Simulation summary

## tetragonal TiMoN (#109)
PBE results
N(E) within ~0.2 eV of EF: 0.828 states/eV per atom

## trigonal Ge2Si (#156), neutral Si vacancy (site 4 of 4), Si-rich limit, 36-atom supercell
r²SCAN results
remark: doubtful: it includes the strain energy of another functional's geometry
formation energy E_f: 2.8 eV

## orthorhombic Cs3BrI2 (#65), neutral I vacancy, calculated in a cell of 24 atoms
HSE06+D3(BJ) results
calculated widest gap in the density of states around EF: 3.732 eV
calculated energy gap between occupied and unoccupied states: 0.452 eV
total magnetization of the cell: 1 μ_B
largest local spin magnetic moment μ_spin: 0.010 μ_B

## trigonal Si2CGe (11-20) (#156), slab thickness = 3.4 Å
PBEsol results
average nearest-neighbour interatomic distance: 1.989 Å
slab thickness between the outermost nuclei: 2.892 Å
minimum interatomic distance: 1.760 Å

## rhombohedral Pb4CdSTe4 (11-20) (#160), slab thickness = 8.8 Å
LDA results
valence band maximum below the vacuum level: 5.0 eV

## 3R-MoTe2 (R3m), sheet, 1 layer
PW91 results
CBM depth below vacuum: 3.8 eV
observed: MoTe2 (P63/mmc): electron affinity = 4.14 eV (film, 5.6 nm, UPS valence edge combined with the Tauc gap)

## tetragonal KLaHf2O6 (#121)
PBEsol results
remark: without LO-TO splitting
highest optical phonon frequency at Γ: 798 1/cm

## Cu2Sb-type manganese aluminum germanide (100), slab thickness = 7.7 Å
MACE-MPA-0 (machine-learned potential) results
surface energy: 1.4 J/m2

## monoclinic NbMoSe4 (#8)
LDA results
remark: doubtful: it includes the strain energy of another functional's geometry
heat of formation: -0.8 eV atom⁻¹

## zinc-blende gallium(III) nitride (110), slab thickness = 8.0 Å
PBEsol results
surface energy: 1.9 J/m2

## monoclinic W2MoSi6 (100) (#12), slab thickness = 7.8 Å
PBEsol results
average nearest-neighbour interatomic distance: 2.539 Å
slab thickness between the outermost nuclei: 6.345 Å
minimum interatomic distance: 2.525 Å

## HgZnS2 (P63mc), (10-10) surface, 3.4 Å film
r²SCAN results
CBM depth below vacuum: 4.0 eV

## tetragonal Ir2Cu (101) (#140), slab thickness = 3.5 Å
PBE results
remark: doubtful: it includes the strain energy of another functional's geometry
surface energy: 1.3 J/m2

## monoclinic Ge4S5Se3 (#8)
SCAN results
N(E) within ~0.4 eV of EF: 0.169 states/eV per atom

## orthorhombic Ti4Si3Ge (#69)
vdW-DF-cx results
N(E) within ~0.4 eV of EF: 0.610 states/eV per atom

## trigonal HfZrN2 (#164), Ta incorporated on the Hf sublattice (site 1 of 2), 11.1% Ta-doped
rev-vdW-DF2 results
N(E) within ~0.4 eV of EF: 0.317 states/eV per atom

## tetragonal In2AlAs3 (100) (#119), slab thickness = 4.2 Å
PBEsol results
valence band maximum below the vacuum level: 5.2 eV

## monoclinic Ni3Sn4 (110) (#12), slab thickness = 3.8 Å
PBEsol results
surface energy: 1.3 J/m2

## orthorhombic Na4Pd3AuPb4 (#21), neutral Na vacancy, calculated in a cell of 24 atoms
PBEsol results
N(E) within ~0.4 eV of EF: 0.383 states/eV per atom

## M'-yttrium tantalate (010) (#13), slab thickness = 16.6 Å
PBE results
CBM depth below vacuum: 3.4 eV

## NiAs-type nickel bismuthide (10-10) (#194), slab thickness = 7.1 Å
LDA results
N(E) within ~0.2 eV of EF: 0.940 states/eV per atom

## B32 sodium thallide
PBEsol results
N(E) within ~0.2 eV of EF: 0.412 states/eV per atom
average Fermi velocity: 6.607 10⁵ m/s

## orthorhombic TaW6 (010) (#69), slab thickness = 6.7 Å
r²SCAN results
N(E) within ~0.2 eV of EF: 0.826 states/eV per atom

## Tl2ZnGeSe4 (I-42m)
PET-OMAD-S (machine-learned potential) results
bulk modulus B: 31 GPa